black P, +3% [100]/[001] shear strain
functional: HSE06+D3(BJ)
near-Fermi-level density of states (DOS, window half-width ≈ 0.2 eV): 0.017 states/eV per atom
strain-induced change in total energy: 4.453 meV atom⁻¹
shear stress τ: 2.700 GPa

MgCrO2 in P4/mmm
functional: SOGGA
remark: not the ground state
E_form: -1.9 eV per atom

Ag4SiGeTe6 in Cm
functional: MACE-MPA-0 (machine-learned potential)
lowest optical phonon frequency at Γ (imaginary shown as negative): 22.21 1/cm

CaNiGa6 in P4/mmm
functional: MS1
near-Fermi-level density of states (DOS, window half-width ≈ 0.2 eV): 0.277 states/eV per atom

BaN6 in Fddd
functional: r²SCAN
remark: doubtful
harmonic mean of the directional hole effective masses: 4.304 m_e

tetradymite (Bi2Te2S) in R-3m
functional: DD-r2SCANH
calculated energy gap: 0.8 eV
experiment: band gap 0.22 eV (polycrystal, from the Seebeck coefficient against temperature)

Ta2Co in I4/mcm, biaxial ε∥ = +2%, (110) plane
functional: GGA-PBEsol
V/N: 15 Å³/atom
experiment: unstrained Ta2Co (I4/mcm): volume 15.49 Å³/atom (diffraction)

MgIn2Se4 in I-42m
functional: AM05
remark: doubtful: it includes the strain energy of another functional's geometry
E_form: -0.7 eV per atom

PbSiGe2 in Pmm2
functional: GAM
bulk elastic modulus: 44 GPa

LiNbO3-type ZnTiO3 in R3c, uniaxial strain ε = -3% along [0001]
functional: GGA-PBEsol
remark: without LO-TO splitting
top zone-centre optical mode: 772 1/cm

Hg2SeTe in P3m1, uniaxial strain ε = +1.5% along [1-100]
functional: rev-vdW-DF2
V/N: 34 Å³/atom

Mg2Cu in P63/mmc
functional: MS1
V/N: 17 Å³/atom
experiment: Mg2Cu (Fddd): volume 18.22 Å³/atom (diffraction)

stannite Ag2ZnGeS4
functional: optPBE-vdW
harmonic mean of the directional hole effective masses: 0.266 m_e

CoPtNi2N in P4/mmm
functional: r²SCAN
remark: not the ground state; doubtful: the cell isn't fully relaxed
E_form: 0.0 eV per atom

Mg2Zn2STe3 in Pmm2, uniaxial ε_[100] = +3%, ε⊥ = 0
functional: PBEsol+U
strain-induced change in total energy: 5.138 meV atom⁻¹
σ_uniaxial (tensile > 0): 2.047 GPa

Ag3NbS2Te2 in Cmm2
functional: GGA-PBEsol
static dielectric constant ε0: 7